Simulation summary

formula & symmetry & system & measured & theory & remark & result \\
\hline
rhombohedral Li$_7$TaO$_6$ & R3, rhombohedral & +2.25% shear strain between [0001] and [11-20] & - & DSH & - & threshold energy for strong absorption (10 per micrometer) 8.035 eV; R at 589 nm 6.824 %; 589 nm refractive index 1.707; absorption index k at 589 nm 0.000; 193 nm refractive index 1.943; absorption index k at 193 nm 0.000 \\
Cu2GeS2Te2Zn & C2, #5 & biaxially strained by +1.2% in the (001) plane & - & DFT (PBEsol) & doubtful: the gap is so narrow that the bands may be crossed or inverted & calculated E$_g$ 0.06 eV \\
tetragonal CrRhNi$_2$ & I$\bar{4}$m2, tetragonal & - & - & DFT (PBEsol) & - & net magnetization 0.00 μ_B/atom \\
monoclinic C$_{12}$H$_{16}$CdN$_2$Se$_8$ & C2/m, monoclinic & - & - & HSE06+D3(BJ) & - & calculated E$_g$ 1.74 eV \\
cubic LiAg$_3$ & Pm$\bar{3}$m, cubic & - & - & DFT (PBEsol) & - & ρ$_{calc}$ 8.619 g/cm3; average nearest-neighbor distance 2.824 angstrom; unit-cell parameter a 3.993 angstrom; Li-site bond length averaged over the 12 nearest neighbours 2.824 angstrom \\
hexagonal ZrScZn$_4$ & P6$_3$mc, hexagonal & - & - & DFT (r2SCAN) & - & average volume per atom 16.5 A^3/atom \\
monoclinic Ba$_3$SrMg$_2$Si$_4$O$_{14}$ & Cm, monoclinic & +1% uniaxial strain along [010] & - & DFT (PBEsol) & - & average volume per atom 14.9 A^3/atom \\
trigonal Ba$_2$Li$_6$In & P$\bar{3}$m1, trigonal & - & - & hybrid DFT (HSE06) & doubtful: the k-mesh, or the interpolation on it, may be too coarse & DOS near E$_F$ (about ±0.2 eV) 0.459 states/eV per atom \\
EuNi4Sb2 & P42/mnm & - & - & DFT (r2SCAN) & - & DOS near E$_F$ (about ±0.4 eV) 1.509 states/eV per atom; spin polarization ratio near the Fermi energy 38.60 %; largest atomic spin magnetic moment 6.745 Bohr magnetons; energy per atom referenced to the R$\bar{3}$m structure 58.44 meV/atom \\
monoclinic Zr$_3$Pd$_2$Ni$_2$P$_4$ & Pm, monoclinic & - & - & PBEsol+DMFT & - & calculated E$_g$ 0.00 eV \\
perovskite-type SmRh$_3$B & - & - & - & DFT (r2SCAN) & - & calculated E$_g$ 0.00 eV \\
cubic TaFe$_3$ & Pm$\bar{3}$m, cubic & - & - & DFT (LDA) & - & compression modulus 282 GPa \\
monoclinic Zr$_4$IrPdP$_2$ & Pm, monoclinic & - & - & PET-OMat-S (machine-learned potential) & - & VRH shear modulus G 58.04 GPa; aggregate Young's modulus Y (VRH) 153.7 GPa; Poisson's ratio (Voigt–Reuss–Hill average) 0.324; longitudinal sound speed in the polycrystalline material 5.197 km/s; polycrystalline transverse sound velocity 2.652 km/s; Debye temperature from elastic constants 336.1 K \\
rhombohedral InGa$_6$N$_3$As$_4$ & R3m, rhombohedral & - & - & DFT (PBEsol) & - & ΔH$_f$ -0.12 eV atom⁻¹ \\
3R-CuCNS & - & -3% biaxial strain in the (10-10) plane, other dimensions held & CuCNS (rhombohedral beta-CuCNS, R3m): smallest direct gap = 3.84 eV (film, UV-vis absorption) & HSEsol & - & calculated lowest direct band-gap energy E$_{dir}$ 3.252 eV \\
monoclinic Sc$_2$ZrNiCu$_2$Ga$_3$ & Cm, monoclinic & - & - & SevenNet-0 (machine-learned potential) & - & polycrystalline transverse sound velocity 1.642 km/s; Debye temperature from elastic constants 219.0 K \\
orthorhombic Ti$_5$TaRu$_6$ & Cmmm, orthorhombic & -3% biaxial strain in the (100) plane & - & DFT (r2SCAN) & - & average volume per atom 14.2 A^3/atom \\
NdOBiS2 & P4/nmm & - & a = 3.98, c = 13.56 Å (powder) & rev-vdW-DF2 & - & ρ$_{calc}$ 6.605 g/cm3; average nearest-neighbor distance 2.509 angstrom; unit-cell parameter a 3.979 angstrom; lattice parameter c 13.76 angstrom; Nd-site bond length averaged over the 4 nearest neighbours 2.320 angstrom \\
Cr2Ru & Fd-3m & - & - & LAK & doubtful: it includes the strain energy of another functional's geometry & ΔH$_f$ 0.47 eV atom⁻¹ \\
CSe2 & Cmce & at 3 GPa & - & DD-r2SCANH & - & calculated lowest direct band-gap energy E$_{dir}$ 2.509 eV \\
Li4MnPd5 & P4/mmm & - & - & hybrid DFT (HSE06) & not the ground state & average volume per atom 13.7 A^3/atom \\
tetragonal Be$_4$CdTe$_5$ & I$\bar{4}$m2, tetragonal & - & - & PET-OMat-S+D3(BJ) (machine-learned potential) & - & ΔH$_f$ -0.29 eV atom⁻¹ \\
tetragonal LaScAl$_2$O$_6$ & P4/mmm, tetragonal & - & - & SevenNet-0 (machine-learned potential) & - & ΔH$_f$ -3.11 eV atom⁻¹ \\
monoclinic Co$_4$Pt$_5$Ni & P2/m, monoclinic & - & - & PET-OMat-S (machine-learned potential) & - & lowest zone-center optical phonon frequency (negative if imaginary) 53.04 1/cm \\